Compound; Symmetry; Case; Method; Result; observed
Al4HfTiO10; Amm2; -; hybrid DFT (HSE06); "unit-cell edge length a 9.950 Å; length of lattice vector b 3.606 Å; c 9.427 Å; density 4.853 g/cm3; nearest-neighbor distance averaged over all atoms 1.861 Å"; -
dimagnesium tricarbide; C2/m; +3.6% uniaxial strain along [001]; hybrid DFT (HSE06); "unit-cell edge length a 4.729 Å; length of lattice vector b 4.639 Å; c 5.189 Å; density 2.568 g/cm3; nearest-neighbor distance averaged over all atoms 1.693 Å; min. C–1NN distance 1.321 Å"; "Mg2C3 (C2/m): a = 4.831, b = 4.7 Å (synchrotron powder X-ray diffraction, on the paper's own axes); unstrained Mg2C3 (β, monoclinic, C2/m): density = 2.58 g/cm³"